Computed values

* In1 Ni2 Ti1 (space group Fm-3m): r2SCANh net magnetization 0.00 Bohr magnetons per atom
* titanium beryllide (space group I4/mmm): B3LYP net magnetization 0.00 Bohr magnetons per atom
* K2FeGe3Se8 (space group P21): r2SCAN0 net magnetization 0.00 Bohr magnetons per atom
* hexagonal copper monosulfide: rev-vdW-DF2 net magnetization 0.00 Bohr magnetons per atom
* orthorhombic iridium monosilicide: r2SCAN0 net magnetization 0.00 Bohr magnetons per atom
* Al1 Zr3 (space group Pm-3m): r2SCANh net magnetization 0.00 Bohr magnetons per atom
* Yb2Ti2O7 (space group Fd-3m): LAK net magnetization 0.18 Bohr magnetons per atom
* Mn1 Ni1 (space group P4/mmm): revTPSS (remark: in its own antiferromagnetic order) net magnetization 0.00 Bohr magnetons per atom
* manganese aluminate spinel: BLYP (remark: in its own antiferromagnetic order) net magnetization 0.00 Bohr magnetons per atom
* Heusler Rh2MnGe (space group Fm-3m): RPBE (remark: in its own antiferromagnetic order) net magnetization 0.00 Bohr magnetons per atom; vs measured: saturation moment per atom = 1.07 μB (L2_1)
* L21 Co2FeGa: OFR2 net magnetization 1.25 Bohr magnetons per atom; vs measured: saturation moment per atom = 1.29 μB (at 4.2 or 5 K)
* columbite-(Mn) (manganese niobate): revPBE+D3 (remark: D3 may have made this false; in its own antiferromagnetic order) net magnetization 0.00 Bohr magnetons per atom
* Pb2(VO)3(SeO3)5 (space group Pnma): r2SCAN+rVV10 (remark: in its own antiferromagnetic order) net magnetization 0.00 Bohr magnetons per atom
* Cu2MnAl Heusler alloy: vdW-DF-cx net magnetization 0.86 Bohr magnetons per atom; vs measured: saturation moment per atom = 0.95 μB (moment per Mn)
* L12 YPd3: vdW-DF2 net magnetization 0.00 Bohr magnetons per atom
* As1 Ce1 Rh1 (space group Pnma): HSE06+D3 net magnetization 0.00 Bohr magnetons per atom
* Ca3Fe2Si3O12 (space group Ia-3d): revPBE+D3 (remark: in its own antiferromagnetic order) net magnetization 0.00 Bohr magnetons per atom
* Be3 Mn4 O12 S1 Si3 (space group P-43n): optB86b-vdW (remark: in its own antiferromagnetic order) net magnetization 0.00 Bohr magnetons per atom
* Co2 Na7 O6 (space group C2/c): RPBE (remark: in its own antiferromagnetic order) net magnetization 0.00 Bohr magnetons per atom
* C2 Ge1 Ti3 (space group P6_3/mmc): rev-vdW-DF2 net magnetization 0.00 Bohr magnetons per atom
* scacchite (manganese chloride) (space group R-3m): r2SCAN+U+rVV10 (remark: in its own antiferromagnetic order) net magnetization 0.00 Bohr magnetons per atom
* La3S4 (space group I-43d): revPBE+D3 net magnetization 0.00 Bohr magnetons per atom
* orthorhombic VIr: AM05 net magnetization 0.00 Bohr magnetons per atom
* GdPd3 (space group Pm-3m): GGA-PBEsol (remark: in its own antiferromagnetic order) net magnetization 0.00 Bohr magnetons per atom; vs measured: saturation moment per atom = 1.75 μB (cubic AuCu3 type, 1.8 K, isothermal magnetisation)
* TbIG (terbium iron garnet): RPBE (remark: 4f moments left out) net magnetization 0.25 Bohr magnetons per atom; vs measured: saturation moment per atom = 0.91 μB (garnet)
* B2 HfRu: LAK net magnetization 0.00 Bohr magnetons per atom
* triiron aluminide (space group Fm-3m): r2SCAN0 net magnetization 2.23 Bohr magnetons per atom; vs measured: saturation moment per atom = 1.3 μB
* rutile MnF2 (space group P42/mnm): PBE+U (remark: in its own antiferromagnetic order) net magnetization 0.00 Bohr magnetons per atom
* B6 La1 Ni12 (space group Cmc2_1): PBE0 net magnetization 0.00 Bohr magnetons per atom
* ferric selenite (space group P6_3/m): r2SCAN+rVV10 (remark: in its own antiferromagnetic order) net magnetization 0.00 Bohr magnetons per atom
* chromium(III) oxychloride (space group Pmmn): r2SCAN0 net magnetization 1.00 Bohr magnetons per atom
* hexagonal lutetium manganite (space group P6_3cm): LDA (remark: in its own antiferromagnetic order) net magnetization 0.00 Bohr magnetons per atom